Computed values

TiS (titanium monosulfide) (space group P-6m2); DFT (r2SCAN); volume: 14.8 Å³ per atom; vs experimental value: TiS (R-3m): volume = 14.86 Å³/atom (diffraction)
CaZr2SO8 (space group Cmmm); DFT (PBEsol); volume: 11.3 Å³ per atom
ordered BeSe0.5Te0.5 (space group I-42d), biaxially strained by +2.25% in the (100) plane; DFT (r2SCAN); volume: 20.3 Å³ per atom
ordered MgSe0.25Te0.75 (space group R3m), biaxially strained by -1.6% in the (0001) plane; MACE-MPA-0 (machine-learned potential); volume: 31.7 Å³ per atom
B3P2Sb (space group P3m1); r2SCAN+SOC; volume: 13.8 Å³ per atom
SnPb2Si (space group R3m); DFT-LDA; volume: 33.3 Å³ per atom
RhCu3Al4 (space group P4/mmm); r2SCAN+rVV10; volume: 12.9 Å³ per atom
AgCd2AlTe4 (space group I-42m), at 6 GPa; DFT-LDA; volume: 28.5 Å³ per atom